Computed values

formula	space group	method	remark	result	experiment
rock-salt lithium iodide	-	hybrid DFT (HSE06)	-	calculated least direct gap 5.27 eV	band gap = 6.0 eV
Mg2WSe4	#3	r2SCAN+rVV10	-	calculated least direct gap 1.45 eV	-
LiGdHfO4	#62	DFT (r2SCAN)	-	calculated least direct gap 4.76 eV	-
HgMnTe	#129	hybrid DFT (HSE06)	-	calculated least direct gap 1.22 eV; calculated band gap with spin-orbit coupling 0.32 eV	-
Ag2GaBO4	#1	DFT (r2SCAN)	-	calculated least direct gap 1.50 eV	-
RbInGeCl6	#14	DFT (r2SCAN)	-	calculated least direct gap 3.69 eV	-
Bi4OTe3IF3	P3m1	hybrid DFT (HSE06)	-	calculated least direct gap 2.19 eV; calculated band gap with spin-orbit coupling 0.91 eV	-
Li2BeO2	#3	DFT (r2SCAN)	-	calculated least direct gap 6.15 eV	-
Zr2MoO7	#14	r2SCAN+rVV10	-	calculated least direct gap 2.95 eV	-
strontium hexafluorotitanate (SrTiF6)	#166	hybrid DFT (HSE06)	-	calculated least direct gap 6.71 eV	-
CaFe2ScN3	#59	DFT (r2SCAN)	-	calculated least direct gap 0.18 eV	-
Sr3Cu2Tc3O10	#1	r2SCAN+U	-	calculated least direct gap 1.36 eV	-
AgCrF7	#14	r2SCAN+U+rVV10	-	calculated least direct gap 0.37 eV	-
LaAlSiS5	#14	r2SCAN+rVV10	-	calculated least direct gap 3.02 eV	-
Y2Cu2O5	I41/amd	hybrid DFT (HSE06)	-	calculated least direct gap 2.48 eV; density 5.29 g/cm³; energy above competing phases 262 meV/atom	-
zinc tungstate (ZnWO4)	#13	r2SCANh	-	calculated least direct gap 4.24 eV; calculated band gap with spin-orbit coupling 4.19 eV; density 7.96 g/cm³; energy above competing phases -56 meV/atom	density = 7.87 g/cm³
Rb2CaMn4P4	I4/mmm	hybrid DFT (HSE06)	-	calculated least direct gap 1.33 eV	-
BaMnCuAsTe	#129	hybrid DFT (HSE06)	-	calculated least direct gap 1.02 eV; calculated band gap with spin-orbit coupling 0.86 eV	-
YMn3O5	#156	hybrid DFT (HSE06)	-	calculated least direct gap 1.62 eV	-
La4CuP4O	#12	r2SCAN+rVV10	-	calculated least direct gap 0.08 eV	-
Ba3GaTiN4	#14	DFT (r2SCAN)	-	calculated least direct gap 1.73 eV	-
K2Hg2O2(O2)	#65	hybrid DFT (HSE06)	-	calculated least direct gap 1.44 eV	-
Ruddlesden–Popper SrTb2Fe2O7	-	r2SCAN+U+rVV10	4f levels left out	calculated least direct gap 2.95 eV	-
FeGaN2	I-42d	hybrid DFT (HSE06)	-	calculated least direct gap 3.45 eV	-
Cu3Be2O5	#131	hybrid DFT (HSE06)	-	calculated least direct gap 3.00 eV; density 5.26 g/cm³	-
InTaS4	#14	r2SCAN+rVV10	-	calculated least direct gap 0.99 eV	-
In2GeS5	#12	r2SCAN+rVV10	-	calculated least direct gap 1.61 eV	-
silver antimony sulfide (AgSbS2)	#227	hybrid DFT (HSE06)	-	calculated least direct gap 1.77 eV	AgSbS2 (miargyrite, monoclinic, Cc): band gap = 1.72 eV (powder, diffuse reflectance spectroscopy)
Li11Nb12O36	#1	hybrid DFT (HSE06)	-	calculated least direct gap 2.55 eV	-
In2GeO2	P21	DFT (r2SCAN)	-	calculated least direct gap 1.27 eV	-
Re3Se4Cl	#2	hybrid DFT (HSE06)	-	calculated least direct gap 1.91 eV; calculated band gap with spin-orbit coupling 1.61 eV	optical gap = 1.48 eV (indirect, exfoliated multilayer flakes)
monazite-type calcium selenate	-	DFT (r2SCAN)	-	calculated least direct gap 4.54 eV	-